DFT results

Rb2TeSe4 in C2/m by GW (G0W0@PBEsol) -> calculated Eg 1.54 eV
IrPtGeSi in P21/m, (010) face, 7.2 Å slab by LDA -> calculated Eg 0.00 eV
YScTa2O8 in P2 by WC -> calculated Eg 4.13 eV
BaAgAs in P63/mmc, (11-20) face, 6.8 Å slab by HSE06+D3(BJ) -> calculated Eg 0.51 eV
δ-H4NBr, (110) face, 14.0 Å slab by PBE0@PBE -> calculated Eg 5.69 eV
alpha-cristobalite silica in P41212 by HSE06@PBE -> calculated Eg 7.37 eV [experiment: SiO2 (phase not stated): band gap = 8.95 eV]
Al2AsN in Cm by LDA -> calculated Eg 0.00 eV
aluminum niobate in Cmmm, (010) face, 9.7 Å slab by HSE06@PBE -> calculated Eg 3.49 eV
indium bismuthide, (100) thin film, ~10 Å thick, outermost Bi replaced by As by GGA-PBE -> calculated Eg 0.00 eV
monoclinic zirconia in P21/c, (001) face, 8.0 Å slab by HSE06@PBE -> calculated Eg 5.84 eV [experiment: bulk ZrO2 (monoclinic, P21/c): band gap = 5.83 eV (direct)]
zinc blende ZnTe by SCAN -> calculated Eg 1.69 eV [experiment: band gap = 2.3 eV (bulk)]
orthorhombic germanium selenide, 2D sheet, 3-layer by HSE06@PBE -> calculated Eg 1.40 eV [experiment: GeSe (Pnma): band gap = 1.26 eV (nanostructure, 4 layers, diffuse reflectance)]